Calculations on Br3CdRb [No. 194] with DFT (r2SCAN) yield a mean atomic volume of 33.9 Å³ per atom. With DFT (LDA), we obtain for Nb3P4Ta [No. 5] (uniaxial strain ε = -1.5% along [100]) a mean atomic volume of 15.2 Å³ per atom. With GFN1-xTB (tight binding), we obtain for GeSi3 [No. 146] a mean atomic volume of 22.6 Å³ per atom. Calculations on BrIO6Rb2 [No. 160] with DFT-PBEsol yield a mean atomic volume of 18.0 Å³ per atom. With DFT-PBE, we obtain for Ge3Si5W4 [No. 8] a mean atomic volume of 14.3 Å³ per atom. With MACE-MPA-0 (machine-learned potential), we obtain for HfSnNO [R3m] a mean atomic volume of 18.5 Å³ per atom. With DFT-PBEsol, we obtain for FeNi [No. 187] a mean atomic volume of 10.8 Å³ per atom. When FeNi (P4/mmm) is measured, the volume is 11.49 Å³/atom (diffraction). With DFT-PBE, we obtain for GaInN2 [No. 156] a mean atomic volume of 14.1 Å³ per atom. With rev-vdW-DF2, we obtain for GeSnSTe [P4/mmm] (at 3 GPa) a mean atomic volume of 24.6 Å³ per atom. With DFT-PBE, we obtain for B2Ca2HgO6 [No. 166] a mean atomic volume of 12.8 Å³ per atom. Calculations on cubic CsPbBr3 [Pm-3m] (-2.4% uniaxial strain along [111]) with PBE+D3(BJ) yield a mean atomic volume of 42.0 Å³ per atom. Measurements on unstrained CsPbBr3 (Pm-3m) find a volume of 40.45 Å³/atom (diffraction). Calculations on HgPd5 [No. 156] ((11-20) in-plane biaxial strain of -1%) with DFT-PBE yield a mean atomic volume of 16.2 Å³ per atom. Calculations on GeO8Si3 [No. 81] with DFT-PBEsol yield a mean atomic volume of 15.3 Å³ per atom. Calculations on Ga2LaO6Y [No. 155] (uniaxial strain ε = +2% along [0001]) with PET-OMat-S (machine-learned potential) yield a mean atomic volume of 11.9 Å³ per atom. Calculations on Cs2I2Ni3P2 [No. 42] (at 0.5 gigapascals) with PET-OMAD-S+D3(BJ) (machine-learned potential) (remark: doubtful: it relaxed to a cell whose proportions differ from the given one's by over 8%) yield a mean atomic volume of 24.8 Å³ per atom. With DFT-PBEsol, we obtain for HfO8TiZr2 [No. 10] a mean atomic volume of 12.0 Å³ per atom.